{"compound": "Au2 Ga1 Mg1", "space_group": "No. 194", "method": "HSE", "remark": "doubtful: it includes the strain energy of another functional's geometry", "ΔEf [eV per atom]": -0.45}
{"compound": "Ca5 O6 Sr1", "space_group": "No. 12", "method": "BLYP+D3(BJ)", "remark": "doubtful: it includes the strain energy of another functional's geometry", "ΔEf [eV per atom]": -3.54}
{"compound": "As1 Cd6 K3 P5 Rb3", "space_group": "No. 157", "method": "PET-OMat-S (machine-learned potential)", "transverse wave speed cT in a polycrystalline solid [km/s]": 2.156, "Debye temperature (elastic) [K]": 227.5}
{"compound": "Br1 N1 Zn2", "space_group": "No. 33", "method": "GGA-PBEsol", "unit-cell edge length a [Å]": 6.183, "length of lattice vector b [Å]": 7.521, "c-axis lattice parameter [Å]": 6.019, "mass density [g/cm³]": 5.332, "mean distance to the closest neighbouring atom [Å]": 2.069, "closest atom–atom distance [Å]": 1.870, "measured": "a = 6.215 Å (X-ray diffraction, on the paper's own axes)"}
{"compound": "Cr1 F1 O4 Y1", "space_group": "No. 12", "system": "neutral vacancy on the O sublattice (V_O) (site 1 of 3), supercell of 28 atoms", "method": "LC-ωPBE", "calculated widest DOS gap near the Fermi level EF [eV]": 8.183, "calculated HOMO-LUMO gap [eV]": 8.183, "total spin magnetic moment of the cell [Bohr magnetons]": 2, "highest spin moment of any atom [Bohr magnetons]": 1.928}
{"compound": "orthorhombic CuGeO3", "space_group": "No. 51", "method": "HSE06+D3(BJ)", "remark": "not the ground state", "calculated widest DOS gap near the Fermi level EF [eV]": 3.423, "calculated HOMO-LUMO gap [eV]": 3.423, "highest spin moment of any atom [Bohr magnetons]": 0.776, "measured": "optical gap 3.5 eV (roughly, at an unstated temperature, from the absorption edge)"}
{"compound": "PdSnSe3", "space_group": "C2/m", "system": "Ga substituting for Pd, 1 in 6", "method": "CAM-B3LYP", "calculated HOMO-LUMO gap [eV]": 3.194, "total spin magnetic moment of the cell [Bohr magnetons]": 1, "highest spin moment of any atom [Bohr magnetons]": 0.237}
{"compound": "As7 Ga1 In6", "space_group": "No. 1", "system": "Ge on the As site (Ge_As) (site 3 of 4), 1/14 substitution", "method": "r²SCAN", "energy of substitution [eV]": 1.47}
{"compound": "Ca2Rh", "space_group": "Fm-3m", "system": "(111) surface, 7.9 Å film", "method": "r2SCAN+D3(BJ)-ATM+SOC", "work function Φ [eV]": 2.53}
{"compound": "Cd1 Mg1 Se3 Zn1", "space_group": "No. 156", "system": "(11-20) surface, 10.4 Å thin film", "method": "r²SCAN", "electron affinity χ [eV]": 3.77}
{"compound": "Ga2 Mg1 N4 Si1", "space_group": "No. 121", "system": "In on the Ga site (In_Ga), 1/10 substitution", "method": "PET-OMat-S (machine-learned potential)", "energy of substitution [eV]": 1.37}
{"compound": "C2 Hf3 Mo1 Si2", "space_group": "No. 156", "system": "neutral vacancy on the Hf sublattice (V_Hf) (site 3 of 3), supercell of 32 atoms", "method": "HSE", "DOS within ~0.4 eV of EF [states/eV per atom]": 0.318}
{"compound": "Cu1 P2 Si1", "space_group": "No. 122", "method": "PET-OMAD-S (machine-learned potential)", "cell volume per atom [Å³ per atom]": 17.5}
{"compound": "Cd4 S7 Zn3", "space_group": "No. 44", "system": "P on the S site (P_S) (site 4 of 7), 1/14 substitution", "method": "GAM", "remark": "doubtful: it includes the strain energy of another functional's geometry", "energy of substitution [eV]": 2.50}
{"compound": "Al1 B2 N3", "space_group": "No. 6", "system": "neutral native N interstitial (N_i), supercell of 48 atoms", "method": "r2SCAN+D4", "total spin magnetic moment of the cell [Bohr magnetons]": 1, "highest spin moment of any atom [Bohr magnetons]": 0.416}
{"compound": "La1 Mg8 Zn4", "space_group": "No. 139", "system": "neutral H in an interstitial position (H_i), supercell of 52 atoms", "method": "GGA-PBEsol", "remark": "doubtful", "DOS within ~0.4 eV of EF [states/eV per atom]": 0.334}